## tetragonal MnRu₂Al (space group No. 139)
DFT (PBEsol) results
near-Fermi-level density of states (DOS, window half-width ≈ 0.4 eV): 0.459 states/eV per atom
largest atomic spin magnetic moment: 2.415 μB

## monoclinic LiCoF₄ (space group No. 14), +1% uniaxial strain along [010]
DFT (PBE) results
a: 5.499 angstrom
lattice constant b: 4.783 angstrom
lattice constant c: 5.627 angstrom
density: 3.503 g cm⁻³
avg. NN distance rNN: 1.925 angstrom
shortest center-to-vertex distance in the F coordination polyhedron: 1.839 angstrom
experimental value: LiCoF4 (P21/c): a = 5.435, b = 4.653, c = 5.539 Å (170 K, neutron powder diffraction, on the paper's own axes)

## Cd5SeTe4 (space group R3m), -3.6% biaxial strain in the (0001) plane
DFT (PBEsol) results
a: 4.374 angstrom
lattice constant c: 57.24 angstrom
density: 6.047 g cm⁻³
avg. NN distance rNN: 2.724 angstrom
shortest center-to-vertex distance in the Cd coordination polyhedron: 2.624 angstrom
maximum first-shell Cd–neighbour separation r_max: 2.802 angstrom

## tetragonal CdP₂ (space group No. 98)
PBE0@PBE results
computed band gap Eg: 1.95 eV
experimental value: CdP2 (phase not stated): band gap 1.93 eV (approximate)

## monoclinic PtNi₃Ge₂Si₂ (space group No. 6), -3% uniaxial strain along [001]
DFT (PBE) results
atomic volume: 13.7 Å^3/atom

## hexagonal ZnSiN₂ (space group No. 187), at 1.5 GPa
r²SCAN+rVV10 results
atomic volume: 11.5 Å^3/atom

## Ti2Al3C4 (space group P63/mmc)
DFT (PBEsol) results
atomic volume: 10.6 Å^3/atom

## tetragonal Ge₂ZrTiO₆ (space group No. 107)
DFT (PBE) results
hole effective mass (harmonic mean over directions): 0.683 mₑ

## hexagonal Sb₂S₃ (space group No. 169), at 2 GPa
vdW-DF2 results
computed band gap Eg: 1.06 eV
experimental value: Sb2S3 (orthorhombic) at ambient pressure: band gap 1.7 eV (0 K, approximate)

## orthorhombic Fe₂CuPt₃Ni₂ (space group No. 47)
DFT (PBEsol) results
remark: not the ground state
density: 14.22 g cm⁻³
avg. NN distance rNN: 2.601 angstrom
a: 3.724 angstrom
lattice constant b: 3.764 angstrom
lattice constant c: 7.312 angstrom
⟨dNN⟩ (Cu site, 12-fold coordination): 2.616 angstrom

## rhombohedral Ge₇Si₃ (space group No. 160)
HSEsol results
computed minimum vertical band gap: 1.069 eV

## monoclinic Ga₄AlAs₅ (space group No. 8), +2% uniaxial strain along [010]
GFN1-xTB (tight binding) results
strain energy: 2.058 meV per atom
uniaxial tensile stress (negative in compression): 1.405 GPa